Calculated properties

| crystal | space group | system | functional | remark | result | expt. |
|---|---|---|---|---|---|---|
| LaTi2GaC | P4/mmm | - | HSE | doubtful | lowest optical phonon at the zone centre (negative if imaginary) -127.9 cm⁻¹ | - |
| LaYTl2Te3S | Pm | - | r²SCAN | - | volume 34.9 Å³ per atom | - |
| CH2ClF | P21 | at 1 GPa | DD-PBE0 | - | calculated smallest direct gap 10.68 eV | - |
| Cs2SrSn2Se2S2 | C2/m | - | GGA-PBEsol | doubtful: the cell and its end members may not have kept one structure | energy of mixing from Cs2SrSn2Se4 and Cs2SrSn2S4 in the C2/m structure -0.356 meV/atom | - |
| W2S | P4/nmm | constrained to the Nb2S lattice | DFT-LDA | - | density of states within about 0.2 eV of the Fermi level 0.869 states/eV per atom | - |
| MgS (magnesium sulfide) | P63mc | at 10 gigapascals | GGA-PBEsol | - | static dielectric constant 6.0 | MgS (rock salt, Fm-3m) at ambient pressure: static permittivity = 11 |
| AlB2-type zirconium diboride | P6/mmm | - | MS1 | - | volume 10.2 Å³ per atom | volume = 10.18 Å³/atom (diffraction) |
| Cs2NiBr5 | I4mm | - | PBEsol+SOC | - | magnetic moment 0.12 μB per atom | - |
| MgVI3Br | C2/m | - | rVV10 | - | Poisson's ratio (Hill average) 0.277 | - |
| AgAlSTe | Cc | - | PET-MAD-S 1.6 (machine-learned potential) | - | shear modulus (Hill average) 17.83 GPa; Young's modulus (Hill average) 48.02 GPa; Poisson's ratio (Hill average) 0.347; longitudinal speed of sound in a polycrystal 3.987 km/s; transverse speed of sound in a polycrystal 1.932 km/s; elastic Debye temperature 219.3 K | - |
| Sn3Ge2Si3 | P3m1 | - | OFR2 | - | density of states within about 0.2 eV of the Fermi level 0.161 states/eV per atom | - |
| BeSe (beryllium selenide) | P-3m1 | constrained to the BeS lattice | HSE06+BSE | - | binding energy of the lowest direct exciton 0.351 eV; refractive index at 589 nm with excitons 2.635 | - |
| SbRh3 | Pm-3m | (001) plane strained biaxially by -1.2% | PET-OMat-S (machine-learned potential) | - | energy relative to the unstrained cell 4.802 meV/atom; mean in-plane stress, positive in tension -4.222 GPa | - |
| Li2NaTa3O9 | P-3m1 | - | GGA-PBEsol | - | calculated smallest direct gap 2.421 eV | - |
| Cu2P | Fm-3m | - | GGA-PBEsol | - | density of states within about 0.4 eV of the Fermi level 0.389 states/eV per atom | - |
| Ag4Si | Cmmm | - | HSE | - | volume 18.2 Å³ per atom | - |
| MnN | I4/mmm | - | TM | - | volume 8.9 Å³ per atom | - |
| RbKSe | Pnma | - | PBEsol+D3(BJ) | doubtful: it includes the strain energy of another functional's geometry | formation energy -1.13 eV per atom | - |
| orthorhombic tungsten phosphide | - | ε_[100] = -2%, uniaxial | HSEsol | - | calculated band gap 0.00 eV | unstrained WP (B31, Pnma): band gap = 0 eV (a metal, no gap) |
| CdY2Ag | P4/mmm | +2.4% biaxial strain in (001), no Poisson relaxation | rSCAN | - | density of states within about 0.2 eV of the Fermi level 0.749 states/eV per atom; mean Fermi velocity 3.888 10⁵ m/s | - |
| CoSi (cobalt monosilicide) | Pnma | (001) plane strained biaxially by -1.2% | MACE-MPA-0 (machine-learned potential) | - | energy relative to the unstrained cell 3.183 meV/atom; mean in-plane stress, positive in tension -3.729 GPa | - |
| PdCuGa2 | Fm-3m | - | GAM | - | density of states within about 0.2 eV of the Fermi level 0.210 states/eV per atom; mean Fermi velocity 11.92 10⁵ m/s; Drude plasma energy (mean over directions) 7.352 eV; resistivity times mean free path, ρλ (mean over directions) 11.08 10⁻¹⁶ Ω m² | - |
| ZnHfN2 | I-42d | - | r²SCAN | doubtful | hole mass (harmonic mean over directions) 1.376 m_e | - |
| KNaAl2Si2 | P4mm | - | MACE-MPA-0 (machine-learned potential) | - | volume 22.9 Å³ per atom | - |